Computed values

compound; symmetry; system; method; result; expt.
InSb (indium monoantimonide); -; -; r²SCAN+rVV10; E_f -0.20 eV per atom; formation enthalpy = -30.5 kJ/mol, or -0.158 eV/atom
cubic CrIr7; Fm-3m; (111) face, slab: large; RPBE; energy of hydrogen adsorption with the revised Perdew–Burke–Ernzerhof (RPBE) functional -0.489 eV; -
hexagonal LiIrGa; P63/mmc; -; r²SCAN; "density 11.64 g/cm³; formation energy with respect to competing phases 46 meV/atom; cohesive energy 4.30 eV per atom; density of states at the Fermi level 0.32 per eV per atom"; -
tetragonal Cu2MgSiSe4; I-42m; -; r²SCAN+rVV10; E_f -0.63 eV per atom; -
monoclinic BaMn2O4; P21/c; -; r²SCAN+rVV10; bulk elastic modulus 98 GPa; -
tetragonal Li2CuPS4; I-4; gap: HSE06; the Bethe-Salpeter equation (on r²SCAN's bands); "Bethe-Salpeter binding energy E_b of the first singlet exciton 0.422 eV; energy of the first bright exciton relative to the lowest singlet exciton 157 meV; energy difference ΔE between the first non-dark singlet state and the lowest singlet state 0.000 meV; total oscillator strength of the lowest bright exciton 0.59 per nm³; oscillator strength of the first bright exciton along its strongest polarization direction 1.8 per nm³; energy of the lowest singlet exciton relative to the lowest triplet 137.4 meV"; -
theta-dinickel silicide; P63/mmc; -; r²SCAN; average volume per atom 10.6 A^3/atom; volume = 10.22 Å³/atom (diffraction)
CuMnHfSe4; Imma; -; r²SCAN; bulk elastic modulus 70 GPa; -